DFT results

At the Boltzmann equation in the hybrid HSE06 level, CrAgF6 (space group P-1, no. 2) (temperature: 300) shows an average phonon linewidth-to-frequency ratio at 300 K from the Boltzmann transport equation with HSE06 of 5.58 % and a ratio of coherences' conductivity κ_C to total lattice thermal conductivity at 300 K (Boltzmann equation, HSE06) of 15.38 %. According to AMSET without the carriers' screening of phonons (r2SCAN's bands fitted to HSE06's, with spin-orbit coupling), Ag2MgSnSe4 (space group P-42m) has a POP share of the total electron scattering rate at 600 K (pure crystal) of 94 %, an AMSET peak σS² along the most favourable axis divided by σS² along the least favourable axis at equal n-type doping and 600 K of 1.0, an AMSET-calculated best-axis power factor (PF) at 600 K, maximized over electron concentration of 10.4 μW/(cm K²), a σ (AMSET, n_e = 10¹⁹ cm⁻³, T = 600 K) of 145 S/cm and a μ_n from AMSET at 600 K and 10¹⁹ electrons/cm³ of 91 cm²/(V s). As measured, Ga2BaSiS6 (alloy, R3) has a band gap of 3.75 eV. According to DD-r2SCANH with spin-orbit coupling, Ga2BaSiS6 (space group P1, no. 1) has a computed E_g of 4.32 eV. At the r2SCAN level, CoCaSrN2 (space group C2/m, no. 12) shows a mean free path above which phonons carry half of the heat at 300 K (Boltzmann transport, r²SCAN) of 33.6 nm and a four-phonon scattering rate of heat-carrying phonons normalized to their total rate at 300 K (Boltzmann equation, r2SCAN functional) of 5.3 %. According to r2SCAN, Ti5GeSi2 (space group Cmcm, no. 63) has a mean atomic volume of 15.6 Å3/atom. At the r2SCAN+rVV10 level, AlAc3S6 (space group Cmc21, no. 36) shows a total magnetic moment per atom of 0.00 μB per atom. At the r2SCAN level, GaIn2Au3 (space group Cmcm, no. 63) shows a bulk modulus K of 89 GPa. At the r2SCAN level, a (102)-oriented surface of Zn3HgTe4 (space group I-42m, no. 121) shows a surface energy σ of 0.27 J/m2. According to r2SCAN, harmonic, Ta4N5 (space group I4/m, no. 87) has a softest optical mode frequency at the Γ point (r2SCAN, negative for an unstable mode) of 107 cm-1, a highest q = 0 phonon frequency from the analytic part of the r2SCAN dynamical matrix of 692 cm-1, a r2SCAN minimum phonon frequency ω_min over cell-doubling modes (< 0 if imaginary) of 79 cm-1, a max. imag. phonon freq. (r2SCAN, listed as negative, 0 if none) of 0 cm-1, a highest lattice vibrational frequency from the r2SCAN meta-GGA of 718 cm-1 and a r²SCAN mean phonon frequency of 371 cm-1. At the r2SCAN level, GaSc4S3 (space group I4/mmm, no. 139) shows a width of the hyperbolic energy window of 0.00 eV, a chroma C* of 6, a perceptual lightness L* of 71.3, an a* of 1, a b* value of 6 and a lowest principal plasma energy of 3.13 eV. At the r2SCAN level, a (301)-oriented surface of ZrSc4O (space group C2/c, no. 15) shows a surface energy σ of 1.42 J/m2. According to r2SCAN, the (10-12) surface of Hf3Zr (space group P63/mmc) has a surface energy σ of 2.03 J/m2.